DFT results

* RbLi2BrCl2 [Immm], -0.8% axial strain in the [010] direction: SevenNet-l3i5 (machine-learned potential) atomic volume 25.4 Å3/atom
* Sc-V-Ru compound Sc3VRu4 [R-3m], under biaxial strain of -0.75% in the (0001) plane: PET-OMat-S (machine-learned potential) atomic volume 15.6 Å3/atom
* Rb2LiAsF6 [Fm-3m]: HSE atomic volume 15.0 Å3/atom
* C10H10Cl4N2Pt [C2/m], at 1 GPa: r2SCAN+D3(BJ) atomic volume 10.9 Å3/atom; vs observed: C10H10Cl4N2Pt (C2/m) at ambient pressure: volume = 11.74 Å³/atom (173 K, diffraction)
* Mg-Pt-Au compound MgPtAu6 [I4/mmm]: GGA-PBEsol atomic volume 16.6 Å3/atom
* nickel oxide (NiO2) [Fm-3m]: DFT-LDA atomic volume 8.1 Å3/atom
* Mn-Ni-Al compound Mn2NiAl3 [P4/mmm]: MACE-MPA-0 (machine-learned potential) atomic volume 12.9 Å3/atom
* RuMo4Ni [P3m1], at 10 GPa: GGA-PBEsol atomic volume 13.9 Å3/atom
* platinum telluride (Pt3Te2) [R32]: WC atomic volume 21.1 Å3/atom
* Zr2MnRh [Cmmm]: MACE-MPA-0 (machine-learned potential) atomic volume 17.1 Å3/atom
* Sc2Re2BC2 [P1]: HSE atomic volume 12.9 Å3/atom
* L10 TiRh, -1.5% axial strain in the [001] direction: r²SCAN atomic volume 14.7 Å3/atom; vs observed: unstrained TiRh (P4/mmm): volume = 14.95 Å³/atom (diffraction)
* In4BP5 [I-4m2]: AM05 atomic volume 22.6 Å3/atom
* V-Ni compound VNi [Pm-3m]: GGA-PBEsol atomic volume 11.9 Å3/atom
* La4BiAs2Te [P2/m]: HSE atomic volume 32.1 Å3/atom
* fluorite CaF2, under biaxial strain of -1.5% in the (110) plane: DFT-LDA atomic volume 12.7 Å3/atom; vs observed: unstrained CaF2 (Fm-3m): volume = 13.50 Å³/atom (100 K, diffraction)
* Ti-Mo compound Ti3Mo5 [Imm2]: GGA-PBEsol atomic volume 15.3 Å3/atom
* TiSn3S6Se2 [R-3m]: PET-OMAD-S (machine-learned potential) atomic volume 22.9 Å3/atom
* Ti-Os-Fe-Al compound TiOsFeAl [F-43m], under biaxial strain of +3.6% in the (001) plane: OFR2 atomic volume 13.7 Å3/atom
* nitronium nitrate (N2O5), at 1 GPa: HSE06+D3 atomic volume 11.5 Å3/atom; vs observed: N2O5 (P63/mmc) at ambient pressure: volume = 11.89 Å³/atom (diffraction)
* Ca-Mg-Pr compound CaMg6Pr [P-6m2]: BEEF-vdW atomic volume 27.3 Å3/atom
* CdHg4SeTe4 [Imm2]: Stillinger-Weber (force field) atomic volume 32.6 Å3/atom
* Mg2Fe2Ge2N [C2/m], under biaxial strain of +0.5% in the (010) plane: PET-MAD-S 1.6 (machine-learned potential) atomic volume 14.1 Å3/atom
* magnesium lead tin sulfide (MgPbSnS3) [P3m1]: PBE0 atomic volume 22.9 Å3/atom